GGA-PBEsol predicts that Ga6AlN7 in R3m has a calculated VBM–CBM gap of 1.90 eV.
HSE06+D3(BJ) predicts that ThCaBr6 in C2/m, #12 (remark: without LO-TO splitting) has a highest-frequency Γ mode without LO–TO splitting of 229 cm^-1.
GFN1-xTB (tight binding) predicts that tungstenite (tungsten(IV) sulfide) in P63/mmc, #194 (+4.5% shear strain between [0001] and [1-100]) (remark: doubtful: it relaxed to a cell whose proportions differ from the given one's by over 8%) has a calculated VBM–CBM gap of 1.82 eV. When unstrained WS2 (P63/mmc) is measured, the band gap is 1.32 eV (indirect, bulk).
HSE predicts that AgScS2 in P3m1 has a calculated lowest direct bandgap of 3.103 eV and a directionally averaged hole effective mass (harmonic mean) of 0.453 m0.
WC gives GaAlAu2S4 in I-4, #82 a calculated VBM–CBM gap of 0.49 eV.
GGA-PBEsol predicts that CoKS2 in R3m, #160 has a C13 of 37.30 GPa, a C33 of 118.2 GPa, a C44 of 35.45 GPa, a ν_VRH of 0.259, an isotropic aggregate VP of 5.886 km s⁻¹ and a polycrystalline transverse sound velocity of 3.356 km s⁻¹.
vdW-DF3-opt2 predicts that CdCu2GeS3Te in Cm, #8 (remark: doubtful: it includes the strain energy of another functional's geometry) has an enthalpy of formation of -0.37 eV per atom.
GGA-PBEsol predicts that Ga2CuAgTe3S in Cm, #8 (+3% biaxial strain in the (001) plane) has an energy relative to the unstrained structure of 8.212 meV atom⁻¹ and a mean in-plane normal stress in the tension-positive convention of 1.645 GPa.
rVV10 gives HP1-silicon(IV) sulfide in P21/c, #14 (+2.4% uniaxial strain along [010]) (remark: without LO-TO splitting) a highest-frequency Γ mode without LO–TO splitting of 567 cm^-1. Measurements on unstrained SiS2 (bulk chain structure of edge-sharing tetrahedra, Ibam) find a highest zone-centre phonon of 630 cm⁻¹ (Raman).
r²SCAN gives Tl2HgCl2 in I4/mmm, #139 an a-axis lattice constant of 5.235 Å, a lattice parameter c of 13.24 Å, a density ρ of 6.224 g cm⁻³, a mean nearest-neighbour distance of 3.226 Å and a mean Cl–neighbor distance (4 nearest neighbors) of 2.998 Å.
GGA-PBEsol predicts that Mg4GeS5 in I4, #79 has an a-axis lattice constant of 8.259 Å, a lattice parameter c of 5.239 Å, a density ρ of 3.069 g cm⁻³, a mean nearest-neighbour distance of 2.586 Å and a mean S–neighbor distance (6 nearest neighbors) of 2.614 Å.
r²SCAN+D4 gives BaCsN3O6 in R3, #146 (on the lattice of CsCaN3O6) (remark: without LO-TO splitting) a highest-frequency Γ mode without LO–TO splitting of 1402 cm^-1.
r²SCAN+SOC predicts that NbNi3 in Pmmn (+0.8% biaxial strain in the (010) plane) has a volume per atom of 12.2 Å^3/atom. As measured, unstrained NbNi3 (Pmmn) has a volume of 12.44 Å³/atom (diffraction).
rVV10 gives NiPSe3 (nickel phosphorus triselenide) in C2/m, #12 (+1.2% biaxial strain in the (001) plane) (remark: not the ground state) a total magnetic moment per atom of 0.34 μ_B/atom.
GGA-PBEsol gives SrIn2O4 in Pnma (+1.2% uniaxial strain along [001]) an energy relative to the unstrained structure of 1.040 meV atom⁻¹ and an axial stress under uniaxial loading (tensile positive) of 2.110 GPa.
r²SCAN predicts that AgCuSn4 in P4/mmm has a density ρ of 7.496 g cm⁻³, a mean nearest-neighbour distance of 2.820 Å, an a-axis lattice constant of 4.639 Å, a lattice parameter c of 6.651 Å and an average of the 9 shortest interatomic distances from the Sn site of 3.076 Å.
r²SCAN predicts that Zn2HgS2Se in Imm2, #44 has a lowest Γ-point phonon frequency excluding acoustic modes (imaginary reported as negative) of 28.72 cm^-1.
r²SCAN+D3(BJ) predicts that CaHOAt in C2/m, #12 has a static dielectric constant ε0 of 8.0.
r²SCAN predicts that SnAuCu in I4/mmm, #139 (+1% biaxial strain in the (001) plane) has a volume per atom of 18.2 Å^3/atom.
r²SCAN gives La4Se3SCl4 in Pm a static dielectric constant ε0 of 19.3.
GGA-PBEsol gives TiNbMoGe in P4mm an elastic-constant Debye temperature TD of 428.8 K.
PET-OMAD-S (machine-learned potential) predicts that ordered Sn0.25Ge0.75O2 in Cmmm, #65 (remark: without LO-TO splitting) has a highest-frequency Γ mode without LO–TO splitting of 796 cm^-1.
vdW-DF-C09 gives Al2NiSc in Cmcm, #63 a calculated VBM–CBM gap of 0.00 eV.
r²SCAN+rVV10 gives Zr2Ge in P4/nmm, #129 a volume per atom of 20.0 Å^3/atom.
r²SCAN predicts that AgPd3Hf2 in P4mm, #99 (+1% uniaxial strain along [001]) has a calculated VBM–CBM gap of 0.00 eV.
GGA-PBEsol predicts that IrTi2 in I4/mmm, #139 has a lowest Γ-point phonon frequency excluding acoustic modes (imaginary reported as negative) of 177.5 cm^-1, a phonon-limited in-plane resistivity ρab at 300 K of 7.375 μΩ-cm, an e-ph resistivity at 300 K (I ∥ c) of 14.13 μΩ-cm, an electron-phonon coupling constant λ of 0.151 and an electronic MFP λe (T = 300 K) of 17.03 nm.
r²SCAN predicts that Ti2Se3 in R-3c, #167 (+1% biaxial strain in the (0001) plane, other dimensions held) (remark: without LO-TO splitting) has a highest-frequency Γ mode without LO–TO splitting of 319 cm^-1.
GGA-PBEsol gives Al9RhMo2 in P312, #149 (remark: without LO-TO splitting) a highest-frequency Γ mode without LO–TO splitting of 384 cm^-1.
r²SCAN predicts that CoNiB2 in Amm2 (at 8 GPa) has a calculated VBM–CBM gap of 0.00 eV.
MACE-MPA-0 (machine-learned potential) gives Cu3RuTi4 in P4mm, #99 a volume per atom of 14.6 Å^3/atom.
vdW-DF2 gives IrRuGe2 in Pmc21, #26 an enthalpy of formation of -0.08 eV per atom.
DD-r²SCANH predicts that Zn3Sr2BaO6 in C2, #5 (at 1.5 GPa) has a calculated lowest direct bandgap of 5.080 eV.